## cubic Zr2Rh6B (space group Fm-3m, #225)
HISS results
volume: 14.0 Å³ per atom

## orthorhombic VWAuPt (space group Pmmm, #47)
revTPSS results
density of states within about 0.2 eV of the Fermi level: 0.871 states/eV per atom
mean Fermi velocity: 3.347 10⁵ m/s

## hexagonal Hf2Al (space group P63/mmc, #194)
DFT (r2SCAN) results
lowest optical phonon at the zone centre (negative if imaginary): 82.48 cm⁻¹

## orthorhombic W2PtRu (space group Amm2, #38)
DFT-PBEsol results
bulk modulus: 324 GPa

## tetragonal FeCo2Ge (space group P4/mmm, #123)
AM05 results
magnetic moment: 1.31 μB per atom
expt.: FeCo2Ge (Fm-3m): saturation moment per atom 1.42 μB (polycrystal, saturation magnetisation at 5 K)

## rhombohedral NiSnF6 (space group R-3, #148), under 2.5 GPa pressure
MS-PBEl results
calculated band gap: 2.94 eV

## tetragonal LiZn2GaPb (space group I-4m2, #119)
DFT (r2SCAN) results
formation energy: 0.06 eV per atom

## rhombohedral NiSnO3 (space group R-3, #148), -1.5% uniaxial deformation along [11-20]
hybrid DFT (HSE06) results
mean transverse strain: 0.505 %

## cubic SrPbF6 (space group Fm-3m, #225)
DFT (r2SCAN) results
volume: 22.4 Å³ per atom
expt.: SrPbF6 (P42/mmc): volume 15.20 Å³/atom (diffraction)

## Rb2CuAgZn2Se4 (space group C2/m), -2.4% uniaxial strain along [100]
MACE-MPA-0+D3(BJ) (machine-learned potential) results
volume: 26.1 Å³ per atom

## orthorhombic Ni2CuAl3 (space group Cmmm, #65)
hybrid DFT (HSE06) results
volume: 12.2 Å³ per atom

## orthorhombic LaCuAl (space group Imm2, #44)
optB88-vdW results
density of states within about 0.4 eV of the Fermi level: 0.707 states/eV per atom

## tetragonal Sc3ZnGa2 (space group P4/mmm, #123)
HSEsol results
density of states within about 0.2 eV of the Fermi level: 0.384 states/eV per atom

## Cs2K2ZnAs2 (space group R-3m), on the lattice of Cs2K2ZnSb2
SevenNet-0 (machine-learned potential) results
remark: without LO-TO splitting
highest zone-center phonon: 288 cm⁻¹

## fergusonite LaNbO4 (space group C2/c, #15)
DFT (r2SCAN) results
static dielectric constant: 23.9
expt.: static permittivity 20 (ceramic, microwave frequency)

## cubic MgNbZnNi (space group F-43m, #216)
DFT-PBEsol results
phonon-limited resistivity at 300 K: 50.8 μΩ cm

## monoclinic Cs2K2Cd4As3P (space group Cm, #8)
DFT-PBEsol results
volume: 31.0 Å³ per atom

## TaSn3S4Se4 (space group P3m1)
r2SCAN+D3(BJ) results
volume: 24.6 Å³ per atom

## cubic KNaCdSn (space group F-43m, #216)
PET-MAD-S 1.6 (machine-learned potential) results
bulk modulus: 25 GPa

## trigonal TiZrSe3Te (space group P3m1, #156)
vdW-DF3-opt2 results
formation energy: -1.11 eV per atom

## cubic VRh (space group Pm-3m, #221)
MS-B86bl results
volume: 14.0 Å³ per atom
expt.: VRh (P4/mmm): volume 13.58 Å³/atom (diffraction)

## tetragonal V2In (space group I4/mmm, #139)
DFT (LDA) results
lowest optical phonon at the zone centre (negative if imaginary): 165.5 cm⁻¹

## YAgSe2 (space group C2/m), -0.5% biaxial strain in the (010) plane
DFT-PBEsol results
remark: without LO-TO splitting
highest zone-center phonon: 204 cm⁻¹

## LaYCN2O2 (space group P3m1), at 15 GPa
hybrid DFT (HSE06) results
volume: 13.7 Å³ per atom